Relaxed structures from a DFT study of Sb on Zn's site in ZnS (F-43m)

They can include metastable forms and reference structures, such as a clean host or a free molecule. Learned potentials proposed many of the starting structures, and made any amorphous part.

A periodic cell (S27SbZn26, charge -1), relaxed in HSE06:
54
Lattice="-8.0852 0 8.0852 0 8.0852 8.0852 -8.0852 8.0852 0" pbc="T T T"
Zn -2.642 2.686 0.062
Zn -5.45 2.802 2.673
Zn -8.116 5.404 2.841
Zn -2.808 0.17 2.894
S -4.056 4.088 4.029
S -6.718 6.806 4.022
S -9.383 9.52 4.051
Zn -5.343 0.122 5.372
Zn -2.707 2.723 5.368
Zn -10.757 5.388 5.41
Zn -5.415 5.443 5.374
Zn -8.075 8.131 5.386
Zn -8.045 2.652 5.512
S -6.709 4.082 6.749
S -9.41 6.766 6.74
S -4.09 6.784 6.714
S -12.112 9.494 6.747
S -6.708 9.455 6.747
S -9.393 12.067 6.673
Zn -2.493 5.596 7.903
Zn -13.418 5.401 8.046
Sb -8.413 15.336 8.046
Zn -8.06 5.427 8.093
Zn -10.774 8.126 8.071
Zn -5.388 8.108 8.111
Zn -8.082 10.788 8.079
Zn -13.421 10.88 8.156
S -12.137 6.777 9.411
S -9.413 9.442 9.441
S -14.771 9.559 9.379
S -12.015 12.199 9.361
S -6.799 12.23 9.409
S -9.416 4.087 9.451
S -6.704 6.744 9.464
S -4.079 9.487 9.478
S -9.936 14.543 10.037
Zn -7.994 2.725 10.721
Zn -13.516 8.205 10.698
Zn -10.791 5.447 10.763
Zn -8.073 8.096 10.789
Zn -10.783 10.84 10.765
Zn -13.363 13.472 10.755
S -9.424 6.745 12.127
S -12.088 9.432 12.112
S -6.739 9.481 12.12
S -14.742 12.108 12.078
S -9.407 12.028 12.249
S -12.153 14.828 12.227
Zn -8.068 5.324 13.381
Zn -10.764 8.108 13.494
Zn -13.429 10.784 13.457
S -14.583 14.658 14.518
S -9.394 9.354 14.926
S -12.063 12.07 14.853

A periodic cell (S27SbZn26, charge -2, net moment 1 μB), relaxed in HSE06:
54
Lattice="-8.0852 0 8.0852 0 8.0852 8.0852 -8.0852 8.0852 0" pbc="T T T"
Zn -8.011 5.556 2.597
Zn -5.38 2.732 2.69
Zn -2.88 0.212 2.901
S -4.024 4.077 4.036
S -6.68 6.797 4.042
S -9.388 9.51 4.043
Zn -8.107 2.716 5.429
Zn -2.677 2.728 5.387
Zn -5.376 5.443 5.391
Zn -8.068 8.112 5.364
Zn -5.453 0.12 5.468
S -6.705 4.083 6.722
S -9.417 6.757 6.709
S -4.026 6.797 6.697
S -6.695 9.444 6.713
S -12.106 9.486 6.746
S -9.391 12.086 6.698
Zn -10.684 2.704 8.024
Zn -2.537 5.589 8.007
Zn -5.395 2.735 8.128
Zn -8.052 5.428 8.065
Zn -10.775 8.105 8.065
Zn -5.35 8.112 8.084
Zn -8.054 10.778 8.064
Sb -8.443 15.118 8.477
S -9.413 4.092 9.426
S -12.126 6.752 9.412
S -6.695 6.757 9.433
S -9.409 9.432 9.42
S -14.814 9.476 9.362
S -4.031 9.507 9.412
S -12.091 12.138 9.352
S -6.692 12.093 9.406
S -10.229 14.431 10.263
Zn -8.006 2.711 10.696
Zn -13.499 8.19 10.708
Zn -10.761 5.447 10.772
Zn -8.057 8.105 10.786
Zn -10.751 10.864 10.757
Zn -13.368 13.49 10.755
S -9.4 6.753 12.139
S -12.072 9.448 12.088
S -6.733 9.483 12.121
S -14.77 12.121 12.075
S -9.34 12.112 12.124
S -12.273 14.871 12.291
Zn -13.419 10.796 13.431
Zn -16.117 13.449 13.442
Zn -10.743 13.488 13.383
Zn -10.697 8.191 13.512
S -14.699 14.745 14.709
S -9.345 9.455 14.848
S -12.06 12.116 14.789
Zn -13.431 13.45 16.127

A periodic cell (S27SbZn26, charge -1, net moment 2 μB), relaxed in HSE06:
54
Lattice="-8.0852 0 8.0852 0 8.0852 8.0852 -8.0852 8.0852 0" pbc="T T T"
Zn -5.381 2.775 2.676
Zn -8.077 5.388 2.738
Zn -2.838 0.188 2.849
S -4.021 4.098 4.04
S -6.728 6.774 4.028
S -9.406 9.504 4.059
Zn -5.324 0.167 5.34
Zn -8.083 2.705 5.441
Zn -2.657 2.777 5.398
Zn -10.774 5.402 5.371
Zn -5.376 5.454 5.389
Zn -8.079 8.113 5.381
S -6.71 4.09 6.727
S -9.424 6.759 6.727
S -4.014 6.774 6.742
S -6.72 9.449 6.736
S -12.08 9.512 6.74
S -9.398 12.174 6.745
Zn -10.699 2.701 8.047
Zn -13.417 5.401 8.042
Zn -5.423 2.707 8.097
Zn -8.065 5.424 8.079
Zn -2.733 5.387 8.094
Zn -10.771 8.119 8.072
Zn -5.367 8.113 8.094
Zn -8.068 10.807 8.082
Sb -8.248 15.234 8.285
S -9.414 4.081 9.431
S -12.116 6.766 9.418
S -6.712 6.758 9.44
S -14.809 9.467 9.401
S -9.415 9.454 9.43
S -4.045 9.506 9.42
S -12.159 12.088 9.433
S -6.723 12.166 9.413
S -9.997 14.523 10.005
Zn -8.033 2.703 10.715
Zn -13.493 8.161 10.731
Zn -10.754 5.449 10.769
Zn -8.058 8.121 10.785
Zn -10.778 10.805 10.795
Zn -13.443 13.489 10.789
S -9.401 6.766 12.132
S -12.108 9.419 12.127
S -6.724 9.51 12.099
S -14.801 12.106 12.099
S -9.412 12.088 12.174
S -12.173 14.849 12.19
Zn -16.112 13.489 13.433
Zn -10.714 8.161 13.509
Zn -13.443 10.792 13.456
S -14.536 14.749 14.553
S -9.381 9.46 14.831
S -12.081 12.103 14.817

A periodic cell (S27SbZn26, charge -1), relaxed in HSE06:
54
Lattice="-8.0852 0 8.0852 0 8.0852 8.0852 -8.0852 8.0852 0" pbc="T T T"
Zn -5.438 2.811 2.664
Zn -2.795 0.17 2.848
Zn -8.112 5.416 2.8
S -4.057 4.095 4.033
S -6.73 6.8 4.029
S -9.4 9.514 4.055
Zn -5.3 0.147 5.334
Zn -2.713 2.723 5.373
Zn -10.754 5.39 5.407
Zn -0.023 5.373 5.359
Zn -5.413 5.453 5.382
Zn -8.085 8.131 5.388
Zn -8.04 2.672 5.492
S -9.417 6.768 6.747
S -4.074 6.776 6.732
S -6.714 9.453 6.748
S -9.424 12.068 6.706
S -6.711 4.088 6.752
S -12.117 9.503 6.76
Sb -8.353 15.307 7.937
Zn -13.395 5.409 8.042
Zn -2.607 5.49 7.99
Zn -10.702 2.682 8.138
Zn -8.07 5.428 8.1
Zn -10.78 8.129 8.08
Zn -5.388 8.109 8.109
Zn -8.084 10.784 8.082
Zn -13.469 10.851 8.163
S -12.138 6.782 9.424
S -9.417 9.448 9.447
S -14.808 9.54 9.405
S -12.069 12.16 9.409
S -6.786 12.231 9.394
S -9.418 4.087 9.458
S -6.706 6.746 9.466
S -4.073 9.498 9.457
S -9.882 14.594 9.93
Zn -13.524 8.203 10.712
Zn -16.087 10.818 10.745
Zn -10.79 5.45 10.766
Zn -8.07 8.103 10.789
Zn -10.784 10.819 10.794
Zn -13.406 13.472 10.796
S -9.424 6.755 12.119
S -12.093 9.418 12.135
S -6.73 9.493 12.109
S -14.78 12.115 12.118
S -9.397 12.051 12.225
S -12.116 14.835 12.19
Zn -10.739 8.1 13.517
Zn -13.433 10.791 13.463
S -14.476 14.631 14.445
S -9.36 9.364 14.918
S -12.044 12.063 14.851

A periodic cell (S27SbZn26, charge +3), relaxed in DD-RSH-CAM:
54
Lattice="-8.0852 0 8.0852 0 8.0852 8.0852 -8.0852 8.0852 0" pbc="T T T"
Zn -2.795 2.796 0.1
Zn -5.308 5.309 0.104
Zn -5.384 2.696 2.7
Zn -2.701 5.379 2.701
Zn -2.783 0.108 2.785
Zn -0.102 2.794 2.794
Zn -7.977 5.307 2.78
Zn -5.299 7.984 2.787
S -4.04 4.032 4.044
S -6.739 6.741 4.067
S -9.417 9.42 4.065
Zn -5.299 0.109 5.299
Zn -7.984 2.795 5.29
Zn -0.105 5.307 5.307
Zn -2.789 7.984 5.295
Zn -2.698 2.696 5.388
Zn -10.761 5.422 5.409
Zn -5.382 5.378 5.386
Zn -8.082 8.084 5.428
Zn -5.417 10.766 5.415
S -6.747 4.054 6.748
S -9.429 6.737 6.742
S -4.061 6.743 6.743
S -6.738 9.427 6.741
S -9.423 12.101 6.748
S -12.107 9.419 6.753
Zn -5.291 2.794 7.985
Zn -2.777 5.307 7.982
Sb -8.088 0.021 8.084
Zn -8.085 5.427 8.085
Zn -10.744 8.084 8.088
Zn -5.426 8.084 8.084
Zn -8.084 10.744 8.086
S -9.422 4.055 9.423
S -12.106 6.741 9.43
S -6.74 6.737 9.43
S -9.43 9.427 9.431
S -4.06 9.42 9.419
S -6.743 12.101 9.426
S -9.431 14.807 9.439
S -14.799 9.441 9.458
S -12.121 12.135 9.459
Zn -8.087 8.084 10.743
Zn -5.409 5.42 10.761
Zn -10.755 10.766 10.753
S -9.428 6.743 12.107
S -6.751 9.42 12.108
S -12.129 9.465 12.127
S -14.797 12.135 12.134
S -9.459 12.136 12.121
S -12.126 14.804 12.127
S -9.458 9.447 14.796
S -12.135 12.136 14.796
S -14.818 14.809 14.821

A periodic cell (S27SbZn26, charge +2, net moment 1 μB), relaxed in DD-RSH-CAM:
54
Lattice="-8.0852 0 8.0852 0 8.0852 8.0852 -8.0852 8.0852 0" pbc="T T T"
Sb -8.063 8.047 0.023
Zn -2.755 2.774 0.084
Zn -5.311 5.333 0.06
Zn -5.385 2.72 2.7
Zn -2.697 5.402 2.707
Zn -2.774 0.085 2.787
Zn -0.068 2.781 2.777
Zn -8.024 5.333 2.774
Zn -5.319 8.034 2.766
S -4.036 4.05 4.049
S -6.738 6.753 4.058
S -9.422 9.437 4.067
Zn -5.298 0.085 5.311
Zn -8 2.774 5.33
Zn -0.052 5.33 5.323
Zn -2.746 8.027 5.339
Zn -2.689 2.717 5.396
Zn -10.755 5.416 5.415
Zn -5.378 5.402 5.388
Zn -8.08 8.098 5.421
Zn -5.398 10.772 5.415
S -6.733 4.069 6.75
S -9.423 6.747 6.747
S -12.104 9.437 6.749
S -6.734 9.437 6.748
S -4.047 6.75 6.752
S -9.417 12.131 6.753
Zn -5.308 2.782 8.018
Zn -2.763 5.33 8.034
Zn -8.078 5.429 8.092
Zn -10.75 8.098 8.09
Zn -5.409 8.097 8.093
Zn -8.079 10.771 8.091
S -9.42 4.069 9.437
S -6.732 6.747 9.438
S -12.112 6.753 9.432
S -9.422 9.438 9.436
S -4.053 9.437 9.437
S -6.74 12.135 9.43
S -14.749 9.526 9.506
S -12.122 12.128 9.469
S -9.545 14.743 9.552
Zn -5.4 5.416 10.771
Zn -8.077 8.097 10.761
Zn -10.755 10.772 10.773
S -9.418 6.75 12.122
S -6.733 9.437 12.116
S -12.115 9.456 12.141
S -14.788 12.128 12.133
S -9.447 12.124 12.144
S -12.119 14.797 12.136
S -14.703 14.744 14.711
S -9.469 9.498 14.786
S -12.112 12.124 14.807

A periodic cell (S27SbZn26, net moment 1 μB), relaxed in DD-RSH-CAM:
54
Lattice="-8.0852 0 8.0852 0 8.0852 8.0852 -8.0852 8.0852 0" pbc="T T T"
Sb -7.703 7.51 0.373
Zn -5.414 2.774 2.665
Zn -2.819 0.127 2.762
Zn -8.108 5.358 2.769
S -4.052 4.097 4.026
S -6.761 6.78 4.034
S -9.453 9.484 4.051
Zn -5.314 0.129 5.261
Zn -8.113 2.669 5.444
Zn -2.687 2.788 5.389
Zn -5.399 5.45 5.373
Zn -8.104 8.124 5.388
S -6.752 4.092 6.705
S -9.446 6.762 6.718
S -4.051 6.78 6.727
S -12.111 9.487 6.711
S -6.752 9.461 6.73
S -9.421 12.212 6.744
Zn -5.385 2.77 8.01
Zn -10.72 2.669 8.051
Zn -13.391 5.355 8.056
Zn -8.093 5.429 8.071
Zn -2.787 5.39 8.075
Zn -10.776 8.124 8.061
Zn -5.401 8.121 8.08
Zn -8.094 10.816 8.07
S -9.457 4.091 9.413
S -12.129 6.779 9.404
S -6.743 6.762 9.421
S -9.434 9.462 9.413
S -4.076 9.501 9.412
S -12.158 12.104 9.437
S -6.761 12.188 9.401
S -14.743 9.583 9.502
S -9.754 14.666 9.72
Zn -8.152 2.767 10.777
Zn -10.788 5.45 10.765
Zn -5.405 5.406 10.761
Zn -13.441 8.112 10.808
Zn -8.083 8.121 10.763
Zn -10.784 10.791 10.785
S -9.435 6.78 12.114
S -6.752 9.501 12.088
S -14.814 12.102 12.093
S -12.141 14.815 12.11
S -12.092 9.429 12.157
S -9.441 12.082 12.175
Zn -8.088 5.391 13.38
Zn -10.713 8.147 13.536
Zn -13.464 10.789 13.465
Zn -10.788 13.486 13.461
S -14.525 14.666 14.498
S -12.073 12.081 14.807
S -9.342 9.39 14.908

A periodic cell (S27SbZn26, charge -1), relaxed in DD-RSH-CAM with forces of up to 0.13 eV/Å left:
54
Lattice="-8.0852 0 8.0852 0 8.0852 8.0852 -8.0852 8.0852 0" pbc="T T T"
Zn -2.631 2.679 0.064
Zn -5.458 2.812 2.664
Zn -8.123 5.406 2.84
Zn -2.818 0.178 2.898
S -4.058 4.088 4.026
S -6.718 6.812 4.017
S -9.378 9.526 4.049
Zn -5.342 0.137 5.367
Zn -2.709 2.725 5.366
Zn -10.755 5.387 5.409
Zn -5.414 5.446 5.368
Zn -8.074 8.131 5.386
Zn -8.045 2.641 5.525
S -6.708 4.088 6.744
S -9.409 6.767 6.739
S -4.09 6.784 6.715
S -6.708 9.455 6.749
S -9.395 12.065 6.677
S -12.109 9.499 6.75
Zn -2.508 5.577 7.91
Zn -13.417 5.403 8.041
Zn -8.06 5.427 8.093
Zn -10.773 8.124 8.072
Zn -5.388 8.106 8.114
Zn -8.082 10.784 8.082
Sb -8.391 15.3 8.054
Zn -13.424 10.881 8.15
S -12.14 6.78 9.411
S -9.412 9.439 9.443
S -14.79 9.55 9.353
S -12.012 12.2 9.356
S -6.808 12.244 9.401
S -9.418 4.093 9.453
S -6.705 6.743 9.466
S -4.085 9.495 9.474
S -9.951 14.547 10.031
Zn -7.993 2.725 10.715
Zn -13.523 8.21 10.689
Zn -10.795 5.451 10.764
Zn -8.073 8.092 10.792
Zn -10.78 10.84 10.764
Zn -13.357 13.474 10.753
S -9.426 6.746 12.13
S -12.084 9.43 12.113
S -6.743 9.491 12.113
S -14.739 12.112 12.075
S -12.155 14.829 12.232
S -9.404 12.023 12.253
Zn -8.072 5.324 13.386
Zn -10.753 8.109 13.507
Zn -13.428 10.782 13.457
S -14.581 14.669 14.51
S -12.057 12.065 14.855
S -9.363 9.326 14.962

A periodic cell (S27SbZn26, charge -2, net moment 1 μB), relaxed in DD-RSH-CAM:
54
Lattice="-8.0852 0 8.0852 0 8.0852 8.0852 -8.0852 8.0852 0" pbc="T T T"
Zn -8.014 5.543 2.607
Zn -5.378 2.733 2.686
Zn -2.887 0.211 2.908
S -4.024 4.077 4.036
S -6.679 6.798 4.042
S -9.384 9.513 4.04
Zn -8.101 2.712 5.435
Zn -2.673 2.731 5.385
Zn -5.372 5.444 5.389
Zn -8.069 8.112 5.364
Zn -5.459 0.134 5.474
S -6.703 4.089 6.719
S -9.418 6.758 6.708
S -4.025 6.798 6.697
S -6.696 9.445 6.713
S -12.1 9.492 6.746
S -9.391 12.089 6.703
Zn -10.678 2.704 8.022
Zn -2.55 5.573 8.014
Zn -5.4 2.732 8.121
Zn -8.052 5.429 8.065
Zn -10.778 8.1 8.065
Zn -5.35 8.111 8.085
Zn -8.057 10.775 8.068
Sb -8.444 15.113 8.479
S -14.829 9.466 9.341
S -12.091 12.135 9.347
S -9.414 4.098 9.427
S -12.129 6.753 9.413
S -6.695 6.758 9.434
S -9.409 9.425 9.419
S -4.028 9.51 9.406
S -6.696 12.095 9.405
S -10.231 14.423 10.265
Zn -8.004 2.711 10.689
Zn -13.506 8.191 10.701
Zn -10.764 5.448 10.775
Zn -8.056 8.101 10.789
Zn -10.747 10.862 10.752
Zn -13.359 13.495 10.752
S -9.402 6.753 12.142
S -12.07 9.447 12.085
S -6.734 9.489 12.115
S -14.766 12.125 12.071
S -9.335 12.108 12.124
S -12.283 14.875 12.3
Zn -13.418 10.795 13.43
Zn -16.116 13.451 13.445
Zn -10.739 13.491 13.374
Zn -10.69 8.193 13.519
S -14.707 14.759 14.718
S -12.056 12.12 14.784
S -9.325 9.444 14.864
Zn -13.434 13.451 16.127

A periodic cell (S27SbZn26, charge -1, net moment 2 μB), relaxed in DD-RSH-CAM:
54
Lattice="-8.0852 0 8.0852 0 8.0852 8.0852 -8.0852 8.0852 0" pbc="T T T"
Zn -5.381 2.78 2.672
Zn -8.079 5.383 2.739
Zn -2.843 0.194 2.854
S -4.021 4.099 4.04
S -6.728 6.775 4.026
S -9.401 9.509 4.059
Zn -5.324 0.181 5.341
Zn -8.08 2.701 5.447
Zn -2.652 2.782 5.398
Zn -10.773 5.404 5.368
Zn -5.373 5.457 5.386
Zn -8.079 8.111 5.381
S -6.709 4.095 6.725
S -9.424 6.76 6.727
S -4.011 6.776 6.741
S -6.72 9.447 6.736
S -12.074 9.519 6.741
S -9.394 12.177 6.747
Zn -10.692 2.697 8.046
Zn -13.42 5.402 8.04
Zn -5.427 2.703 8.093
Zn -8.065 5.424 8.079
Zn -2.733 5.383 8.095
Zn -10.772 8.117 8.072
Zn -5.366 8.111 8.094
Zn -8.068 10.802 8.082
Sb -8.255 15.222 8.293
S -9.415 4.084 9.432
S -12.119 6.767 9.418
S -6.712 6.76 9.44
S -14.826 9.45 9.379
S -9.415 9.451 9.43
S -4.046 9.511 9.415
S -12.162 12.085 9.433
S -6.726 12.169 9.409
S -10.005 14.521 10.013
Zn -8.031 2.699 10.709
Zn -13.497 8.162 10.726
Zn -10.756 5.449 10.771
Zn -8.058 8.118 10.786
Zn -10.777 10.803 10.794
Zn -13.44 13.49 10.788
S -9.401 6.767 12.134
S -12.107 9.417 12.126
S -6.727 9.518 12.093
S -14.8 12.105 12.096
S -9.412 12.085 12.178
S -12.179 14.851 12.196
Zn -16.11 13.49 13.436
Zn -10.708 8.161 13.514
Zn -13.443 10.79 13.456
S -14.542 14.765 14.559
S -9.36 9.442 14.849
S -12.078 12.102 14.815

A periodic cell (S27SbZn26, charge -1), relaxed in DD-RSH-CAM:
54
Lattice="-8.0852 0 8.0852 0 8.0852 8.0852 -8.0852 8.0852 0" pbc="T T T"
Zn -5.453 2.829 2.648
Zn -8.129 5.416 2.809
Zn -2.807 0.188 2.854
S -4.063 4.098 4.026
S -6.734 6.806 4.023
S -9.394 9.523 4.05
Zn -5.3 0.166 5.326
Zn -2.718 2.727 5.364
Zn -10.755 5.39 5.41
Zn -0.027 5.368 5.359
Zn -5.415 5.458 5.375
Zn -8.085 8.134 5.387
Zn -8.037 2.654 5.512
S -9.416 6.772 6.746
S -4.073 6.774 6.733
S -6.711 9.452 6.748
S -9.424 12.059 6.703
S -6.711 4.095 6.752
S -12.116 9.511 6.759
Zn -13.396 5.414 8.031
Zn -2.603 5.484 7.987
Sb -8.322 15.26 7.967
Zn -10.686 2.668 8.142
Zn -8.066 5.433 8.1
Zn -10.779 8.131 8.076
Zn -5.387 8.105 8.111
Zn -8.084 10.776 8.082
Zn -13.47 10.853 8.162
S -12.142 6.789 9.417
S -14.829 9.528 9.378
S -12.065 12.16 9.408
S -6.804 12.249 9.379
S -9.416 4.095 9.458
S -6.702 6.745 9.471
S -9.418 9.445 9.452
S -4.085 9.508 9.457
S -9.903 14.604 9.936
Zn -13.533 8.207 10.702
Zn -16.082 10.82 10.737
Zn -10.797 5.454 10.761
Zn -8.067 8.099 10.791
Zn -10.785 10.814 10.798
Zn -13.398 13.473 10.8
S -9.426 6.754 12.117
S -12.089 9.408 12.139
S -6.732 9.505 12.099
S -14.777 12.115 12.117
S -9.398 12.038 12.24
S -12.115 14.84 12.196
Zn -10.726 8.098 13.53
Zn -13.429 10.789 13.463
S -14.476 14.643 14.429
S -12.035 12.055 14.855
S -9.327 9.325 14.955

A periodic cell (S27SbZn26, charge +1), relaxed in HSE06:
54
Lattice="-8.0852 0 8.0852 0 8.0852 8.0852 -8.0852 8.0852 0" pbc="T T T"
Zn -2.659 2.663 0.07
Sb -7.869 7.766 0.218
Zn -5.432 2.813 2.653
Zn -2.832 0.115 2.804
Zn -0.057 2.777 2.754
S -4.064 4.108 4.02
S -6.778 6.777 4.025
S -9.463 9.483 4.063
Zn -5.28 0.118 5.254
Zn -8.015 2.663 5.425
Zn -2.7 2.801 5.383
Zn -10.76 5.385 5.411
Zn -5.424 5.438 5.368
Zn -2.653 8.01 5.432
Zn -8.109 8.13 5.399
Zn -5.366 10.754 5.41
S -6.741 4.067 6.741
S -9.434 6.756 6.736
S -12.105 9.484 6.708
S -6.757 9.455 6.748
S -9.431 12.209 6.74
S -4.076 6.745 6.754
Zn -5.33 2.779 8.026
Zn -8.087 5.43 8.084
Zn -2.796 5.357 8.089
Zn -10.77 8.13 8.061
Zn -5.42 8.113 8.093
Zn -8.099 10.829 8.072
S -9.428 4.066 9.43
S -6.731 6.739 9.439
S -12.143 6.777 9.393
S -9.422 9.455 9.415
S -4.093 9.475 9.445
S -6.779 12.235 9.391
S -14.714 9.606 9.537
S -12.128 12.089 9.479
S -9.751 14.706 9.683
Zn -10.8 5.438 10.746
Zn -5.393 5.396 10.779
Zn -13.415 8.097 10.839
Zn -8.076 8.113 10.751
Zn -10.76 10.754 10.805
Zn -8.152 13.444 10.866
S -9.415 6.745 12.096
S -6.725 9.475 12.077
S -14.778 12.089 12.13
S -12.118 14.778 12.139
S -12.061 9.393 12.195
S -9.425 12.049 12.206
Zn -8.081 5.359 13.378
S -14.572 14.711 14.51
S -12.049 12.048 14.83
S -9.302 9.301 14.952
Zn -13.386 13.443 16.105

A periodic cell (S27SbZn26, charge +1), relaxed in DD-RSH-CAM:
54
Lattice="-8.0852 0 8.0852 0 8.0852 8.0852 -8.0852 8.0852 0" pbc="T T T"
Zn -2.648 2.655 0.072
Sb -7.859 7.721 0.228
Zn -5.436 2.829 2.648
Zn -0.065 2.767 2.741
Zn -2.841 0.131 2.814
S -4.056 4.104 4.028
S -6.783 6.782 4.014
S -9.457 9.484 4.072
Zn -5.271 0.134 5.246
Zn -8.014 2.655 5.437
Zn -2.684 2.804 5.399
Zn -10.76 5.384 5.41
Zn -5.422 5.444 5.357
Zn -2.655 8.012 5.43
Zn -8.103 8.123 5.402
Zn -5.368 10.756 5.41
S -6.74 4.079 6.735
S -9.433 6.754 6.736
S -12.095 9.486 6.713
S -6.753 9.454 6.75
S -4.079 6.747 6.753
S -9.417 12.224 6.753
Zn -5.343 2.769 8.017
Zn -8.083 5.431 8.087
Zn -2.801 5.357 8.093
Zn -10.767 8.123 8.067
Zn -5.415 8.111 8.098
Zn -8.093 10.823 8.077
S -9.434 4.078 9.43
S -6.727 6.739 9.443
S -12.154 6.782 9.388
S -9.42 9.455 9.418
S -4.101 9.488 9.447
S -6.787 12.255 9.383
S -14.742 9.577 9.509
S -12.139 12.078 9.475
S -9.765 14.724 9.689
Zn -10.81 5.444 10.749
Zn -5.392 5.391 10.78
Zn -13.418 8.104 10.836
Zn -8.072 8.111 10.755
Zn -10.761 10.757 10.803
Zn -8.165 13.444 10.866
S -9.416 6.748 12.093
S -6.723 9.489 12.069
S -14.783 12.079 12.119
S -12.12 14.777 12.139
S -12.059 9.4 12.197
S -9.426 12.038 12.218
Zn -8.076 5.36 13.374
S -14.567 14.73 14.497
S -12.037 12.037 14.829
S -9.281 9.263 14.975
Zn -13.387 13.444 16.092

A periodic cell (S27SbZn26, atomic moments summing to 0.5 μB), relaxed in r2SCAN:
54
Lattice="-8.0852 0 8.0852 0 8.0852 8.0852 -8.0852 8.0852 0" pbc="T T T"
Zn -5.386 2.785 2.691
Zn -2.763 0.119 2.812
Zn -8.08 5.389 2.777
S -6.734 6.769 4.049
S -4.025 4.095 4.053
S -9.414 9.487 4.07
Zn -5.268 0.119 5.315
Zn -8.017 2.77 5.387
Zn -2.668 2.761 5.404
Zn -10.763 5.405 5.401
Zn -5.381 5.445 5.396
Zn -8.081 8.12 5.399
S -9.425 6.76 6.742
S -12.091 9.488 6.744
S -6.711 4.087 6.751
S -4.037 6.771 6.757
S -6.731 9.46 6.754
S -9.407 12.174 6.752
Sb -0.358 7.557 7.726
Zn -5.425 2.684 8.107
Zn -10.78 2.769 8.147
Zn -13.383 5.388 8.084
Zn -8.072 5.432 8.093
Zn -2.764 5.36 8.103
Zn -10.766 8.123 8.085
Zn -5.385 8.125 8.101
Zn -8.072 10.819 8.094
S -12.116 6.772 9.43
S -6.716 6.763 9.449
S -14.85 9.443 9.393
S -9.411 9.461 9.437
S -12.168 12.088 9.442
S -6.738 12.204 9.425
S -9.413 4.085 9.452
S -4.046 9.481 9.454
S -9.724 14.659 9.749
Zn -8.053 2.684 10.734
Zn -13.524 8.139 10.726
Zn -10.767 5.445 10.78
Zn -8.062 8.128 10.78
Zn -10.786 10.791 10.781
Zn -13.465 13.484 10.788
S -9.409 6.771 12.124
S -12.156 9.432 12.093
S -6.709 9.485 12.118
S -14.807 12.085 12.083
S -12.111 14.819 12.138
S -9.43 12.101 12.155
Zn -8.06 5.362 13.395
Zn -10.815 8.11 13.436
Zn -13.469 10.788 13.467
S -14.498 14.657 14.527
S -9.531 9.6 14.72
S -12.093 12.1 14.816
